First-principles data

compound, symmetry, case, method, remark, result, experimental value
N₃Cl, "Cmc2₁, No. 36", at 8 GPa, DFT (LDA), without LO-TO splitting, highest Γ-point phonon frequency 2221 cm⁻¹, -
CoRuPd₄Al₆, "I4/mmm, No. 139", -, LDA+SOC, -, D(E) averaged from about 0.4 eV below to about 0.4 eV above EF 0.336 states/eV per atom, -
YScAl₆, "P6̄m2, No. 187", -, DFT-HSE06, doubtful: it includes the strain energy of another functional's geometry, enthalpy of formation -0.46 eV atom⁻¹, -
Sr₂Mn₂OTe₂F₂, "I4/mmm, No. 139", "-1.5% uniaxial strain along [110], other dimensions held", DFT-HSE06, -, lowest optical-branch frequency at the BZ center (negative for an imaginary mode) 72.43 cm⁻¹, -
CsCd₄P₂As, "P4/mmm, No. 123", -, DFT-r2SCAN, -, conduction-band effective mass 0.24 m₀, -
RbLi₂BiBrCl₅, "P1, No. 1", -, DFT-PBEsol, -, enthalpy of formation -1.57 eV atom⁻¹, -
Sc₆InBi₂S₃, "C2/m, No. 12", -, DFT-r2SCAN, -, enthalpy of formation -1.36 eV atom⁻¹, -
Al₃GaSe₆, "Cm, No. 8", -, r2SCAN+SOC, -, energy relative to the composition-weighted average of Ga₂Se₃ and Al₂Se₃ in their I41md forms 1.479 meV per atom, -
alpha-MgSO₄, -, at 5 GPa, DFT-r2SCAN, -, unit-cell edge length a 5.138 Å; unit cell dimension b 7.708 Å; unit-cell edge length c 6.232 Å; theoretical density 3.240 g/cc; avg. NN distance rNN 1.551 Å; distance from sulfur to the closest atom in its first coordination shell 1.446 Å, "MgSO4 (Cmcm): a = 5.175, b = 7.876, c = 6.495 Å (300 K, neutron powder diffraction, on the paper's own axes); MgSO4 (Cmcm) at ambient pressure: density = 2.93 g/cm³"
La₄SnS₃, "I4/mmm, No. 139", -, PET-OMat-S (machine-learned potential), -, elastic stiffness constant C44 20.76 GPa; max. Γ phonon freq. (computed cell) 255.9 cm⁻¹; Voigt-Reuss-Hill Poisson ratio ν_VRH 0.279; polycrystalline longitudinal sound velocity 4.438 km/s; transverse wave speed cT in a polycrystalline solid 2.459 km/s; Debye temperature (elastic) 268.1 K, -
ZrTi₂Ni₃Si₃, "P3m1, No. 156", "+3% biaxial strain in the (0001) plane, other dimensions held", DFT (LDA), -, calculated energy gap 0.60 eV, -
Pb2Zn2S3Te, P3m1, -, DFT (LDA), -, calculated energy gap 0.38 eV, -
Ti2MoAl5, Pmmm, -, DFT-PBEsol, -, K0 130 GPa, -
Au₅Cu, "P4/mmm, No. 123", -, DFT-PBEsol, without LO-TO splitting, highest Γ-point phonon frequency 200 cm⁻¹, -
Co₂IrSi₃, "P4/mmm, No. 123", on the lattice of Ru2IrSi3, DFT-r2SCAN, without LO-TO splitting, highest Γ-point phonon frequency 359 cm⁻¹, -
PtSi₂, "Cmce, No. 64", -, DFT-HSE06, -, average volume per atom 15.3 Å^3/atom, -
CaZrF₆, "Fm3̄m, No. 225", on the lattice of CaTiF6, DFT-PBEsol, -, calculated minimum direct band gap 7.325 eV, -
KZnAuSe2, Cmme, -, DFT-PBEsol, -, conduction-band effective mass 0.30 m₀, -
MgTaPt2, P4/mmm, -, DFT-PBEsol, -, Debye temperature (elastic) 326.4 K, -
InGeGaTe₃, "I4mm, No. 107", -, DFT (LDA), without LO-TO splitting, highest Γ-point phonon frequency 141 cm⁻¹, -
AuCuS, "Cmcm, No. 63", -, DFT-r2SCAN, -, average volume per atom 18.6 Å^3/atom, -
InGa2P2Sb, Imm2, -, DFT-r2SCAN, -, average volume per atom 24.7 Å^3/atom, -
monoclinic wolframite-type CuWO₄, -, +2% biaxial strain in the (010) plane, DFT-PBEsol, not the ground state; without LO-TO splitting, highest Γ-point phonon frequency 875 cm⁻¹, "unstrained CuWO4 (P-1): highest zone-centre phonon = 906 cm⁻¹ (single crystal, Raman scattering)"
CsYO₂, "P6₃/mmc, No. 194", -, DFT-PBEsol, -, calculated minimum direct band gap 3.068 eV, -